First-principles data

r2SCAN predicts that AuIn₃ (Pm3̄n) has a density ρ of 9.490 g/cm3, an average nearest-neighbour interatomic distance of 2.957 Å, a unit-cell parameter a of 5.744 Å and a ⟨d_NN⟩ (In site, 14-fold coordination) of 3.337 Å.

r2SCAN gives ScAlCO (R3̄m) a unit-cell parameter a of 3.274 Å, a cell length c of 30.12 Å, a density ρ of 3.562 g/cm3 and an average nearest-neighbour interatomic distance of 1.990 Å. As measured, ScAlCO (R-3m) has a = 3.26, c = 30.116 Å (293 K, X-ray diffraction).

PBEsol gives TiHfCN (P4/mmm) (+2% biaxial strain in (001), no Poisson relaxation) an average DOS within approximately ±0.2 eV of the Fermi level of 0.293 states/eV per atom, an average band velocity magnitude at E_F of 6.690 10⁵ m/s, an E_strained − E_unstrained of 18.47 meV atom⁻¹ and a ⟨σ_∥⟩ (tension positive) of 13.13 GPa.

PBE+D3(BJ) predicts that ordered In₀.₅Al₁.₅O₃ (Cm) (-1% biaxial strain parallel to (001)) has a m_e* of 0.35 m_e.

mBJ predicts that ordered Cd₀.₈Hg₀.₂S (P3m1) has a calculated band gap E_g of 1.58 eV.

PBEsol predicts that BaPbTi₂O₆ (Pmm2) (-0.8% biaxial strain parallel to (010)) has a m_h* (harmonic average over directions) of 0.843 m_e, an E_strained − E_unstrained of 1.317 meV atom⁻¹ and a ⟨σ_∥⟩ (tension positive) of -1.764 GPa.

PET-MAD-S 1.6 (machine-learned potential) predicts that ordered HgS₀.₂₅Te₀.₇₅ (P4̄m2) has a bulk modulus of 42 GPa.

PBE predicts that SnSi₆Ge₇ (R3m) (remark: doubtful: it includes the strain energy of another functional's geometry) has a heat of formation of 0.08 eV per atom.